{"formula": "Si5C3Ge2", "sg": "C2", "case": "(100) surface, 7.6 Å film", "xc": "DFT-r2SCAN", "electron affinity [eV]": 4.34}
{"formula": "Cr2TaNbO8", "sg": "C222", "xc": "DFT-PBE", "largest spin moment on one atom [μB]": 2.783, "energy of mixing from CrNbO4 and CrTaO4 in the I-4m2 structure [meV/atom]": 0.504}
{"formula": "(11-20) Al2GaNP2 surface", "sg": "P3m1", "case": "7.3 Å film", "xc": "DFT-PBE", "ionization energy [eV]": 5.49}
{"formula": "(010) GeC5Si2 surface", "sg": "Cm", "case": "7.5 Å film", "xc": "DFT-r2SCAN", "mean distance to the nearest neighbour [Å]": 1.677, "distance between the film's outermost nuclei [Å]": 6.163, "shortest distance between two atoms [Å]": 1.435}
{"formula": "baddeleyite-type TiO2", "sg": "P2_1/c", "xc": "DFT-PBE", "lattice constant a [Å]": 4.855, "lattice constant b [Å]": 4.909, "lattice constant c [Å]": 5.099, "density [g/cm³]": 4.436, "mean distance to the nearest neighbour [Å]": 1.915, "β of the conventional cell [°]": 100.2, "experiment": "density = 4.72 g/cm³ (akaogiite)"}
{"formula": "(001) orthorhombic PtSi surface", "case": "14.8 Å film", "xc": "DFT (LDA)", "remark": "doubtful: it includes the strain energy of another functional's geometry", "surface energy [J/m²]": 1.82}
{"formula": "hexagonal perovskite CsMgCl3", "xc": "HSE06@PBE", "calculated smallest direct gap [eV]": 6.462, "experiment": "band gap = 8.5 eV"}
{"formula": "ordered In0.5Ga1.5S3", "sg": "R3", "xc": "DFT-PBE", "volume [Å³ per atom]": 19.8}
{"formula": "calcite-type InBO3", "case": "substitutional N on the O site (N_O), 16.7% N", "xc": "HSE06@PBE", "calculated widest gap near the Fermi level [eV]": 2.429, "calculated gap between filled and empty levels [eV]": 2.429, "net spin moment of the cell [μB]": 1, "largest spin moment on one atom [μB]": 0.295, "experiment": "undoped InBO3 (R-3c): band gap = 5.4 eV (powder)"}
{"formula": "Bi3SbTe6", "case": "2D form", "xc": "DFT (LDA)", "ionization energy [eV]": 5.39}
{"formula": "wurtzite BeO", "xc": "SevenNet-0 (machine-learned potential)", "volume [Å³ per atom]": 7.0, "experiment": "volume = 6.90 Å³/atom (diffraction)"}
{"formula": "HfTiSi4", "sg": "Amm2", "case": "neutral Hf-on-Ti antisite, 30-atom cell, from the pure elements", "xc": "PET-OMAD-S (machine-learned potential)", "formation energy [eV]": 0.16}
{"formula": "HfZrSiGeO8", "sg": "I-4m2", "xc": "DFT-PBEsol", "lattice constant a [Å]": 6.638, "lattice constant c [Å]": 6.110, "density [g/cm³]": 6.148, "mean distance to the nearest neighbour [Å]": 1.762, "mean distance from Si to its 4 nearest neighbours [Å]": 1.642, "mean distance from Ge to its 4 nearest neighbours [Å]": 1.739}
{"formula": "tetradymite-type Sb2SeTe2", "case": "2D form, 3 layers", "xc": "PBE+D3(BJ)", "mean distance to the nearest neighbour [Å]": 2.978, "height between the outermost atoms [Å]": 26.65, "mean spacing of the layers [Å]": 9.806}
{"formula": "cubic SrSi2", "case": "substitutional Al on the Si site (Al_Si), 1 in 16", "xc": "LAK", "calculated gap between filled and empty levels [eV]": 0.000}
{"formula": "MoSeTe", "case": "2D form", "xc": "PBE+SOC", "remark": "doubtful", "electron affinity [eV]": 3.54}